Simulation summary

In4GaAs5 [I-4m2, no. 119] by PET-OMAD-S (machine-learned potential) → average volume per atom 27 Å^3/atom
Sr2HfTiO6 [P4/mmm, no. 123], -3% [100] uniaxial strain by CHGNet 0.3.0+D3(BJ) (machine-learned potential) → average volume per atom 13 Å^3/atom
titanium orthosilicate [C2, no. 5] by PBEsol → average volume per atom 21 Å^3/atom
In2TeS [R-3m] by PBEsol → average volume per atom 25 Å^3/atom
B-tantalum(V) oxide, under 2 GPa pressure by PET-OMat-S (machine-learned potential) → average volume per atom 12 Å^3/atom [experiment: Ta2O5 (Pmmm) at ambient pressure: volume 12.73 Å³/atom (diffraction)]
Mg2Cd3HgTe6 [Cm, no. 8], (100) plane strained biaxially by +3% by MACE-MPA-0 (machine-learned potential) → average volume per atom 37 Å^3/atom
GaAlP2 [R3m, no. 160] by LDA → average volume per atom 20 Å^3/atom
Bi2Sb4Se2Te7 [Cm, no. 8], (100) plane strained biaxially by -1.5% by PET-MAD-S 1.6+D3(BJ) (machine-learned potential) → average volume per atom 31 Å^3/atom
LaYAl2O6 [I-42m, no. 121], under 16 GPa pressure by WC → average volume per atom 10 Å^3/atom
InPS4 [I-4], at 3 GPa by PET-OMAD-S+D3(BJ) (machine-learned potential) → average volume per atom 20 Å^3/atom [experiment: InPS4 (I-4) at ambient pressure: volume 23.87 Å³/atom (diffraction)]
In4Sb3P [P-43m, no. 215] by PET-MAD-S 1.6 (machine-learned potential) → average volume per atom 32 Å^3/atom
MgHgTe2 [Fd-3m] by PET-MAD-S 1.6 (machine-learned potential) → average volume per atom 28 Å^3/atom
cubic strontium titanium oxide [Pm-3m, no. 221], (001) plane strained biaxially by -1.5% by LAK → average volume per atom 12 Å^3/atom [experiment: unstrained SrTiO3 (Pm-3m): volume 11.91 Å³/atom (diffraction)]
GdGa3O6 [C2/m] by PBE → average volume per atom 13 Å^3/atom
FeNiCdZn [Pmm2, no. 25], (001) plane strained biaxially by +2.4% by MACE-MPA-0 (machine-learned potential) → average volume per atom 15 Å^3/atom
3R-CuRhO2 by WC → average volume per atom 12 Å^3/atom [experiment: volume 11.71 Å³/atom (diffraction)]